DFT results

r2SCAN+rVV10 gives CsAgHfSe2S (P21/m) a V/N of 26.8 Å^3/atom. r²SCAN predicts that Ti<sub>18</sub>Mo<sub>6</sub>N<sub>23</sub> (Pmmm) has a V/N of 9.7 Å^3/atom. r²SCAN gives Ni<sub>2</sub>BeSi (P2<sub>1</sub>) a V/N of 10.0 Å^3/atom. r²SCAN gives RuSeS (P2<sub>1</sub>3) a V/N of 16.3 Å^3/atom. r²SCAN predicts that Sc5Pd9ZnSn4 (I-4) has a V/N of 17.8 Å^3/atom. r2SCAN+rVV10 gives CaCdTe2 (R-3m) a V/N of 41.4 Å^3/atom. r²SCAN gives Ta49Ni11Si12 (P422) a V/N of 15.9 Å^3/atom. r²SCAN gives Li<sub>4</sub>TaNb<sub>3</sub>O<sub>12</sub> (R3) a V/N of 10.6 Å^3/atom. r²SCAN predicts that Li<sub>2</sub>Ag<sub>11</sub>Te<sub>2</sub> (P-3) has a V/N of 20.4 Å^3/atom. r²SCAN predicts that Re<sub>7</sub>CN<sub>2</sub> (P6<sub>3</sub>/mmc) has a V/N of 11.8 Å^3/atom. r²SCAN predicts that La<sub>3</sub>Os (Pnma) has a V/N of 31.4 Å^3/atom. r²SCAN gives CsCl-type RuGa a V/N of 13.5 Å^3/atom. Experimentally, RuGa (Pm-3m) has a volume of 13.64 Å³/atom (diffraction). r²SCAN predicts that CaYSbTe (P4/mmm) has a V/N of 31.0 Å^3/atom. r2SCAN+rVV10 gives Ti<sub>4</sub>In<sub>2</sub>C<sub>3</sub> (P6<sub>3</sub>/mmc) a V/N of 13.8 Å^3/atom. r2SCAN+rVV10 gives Ta2BS2 (R-3m) a V/N of 16.3 Å^3/atom. r2SCAN+rVV10 predicts that Na<sub>2</sub>C<sub>4</sub>H (Pmmm) (NSP calculation) has a V/N of 16.1 Å^3/atom.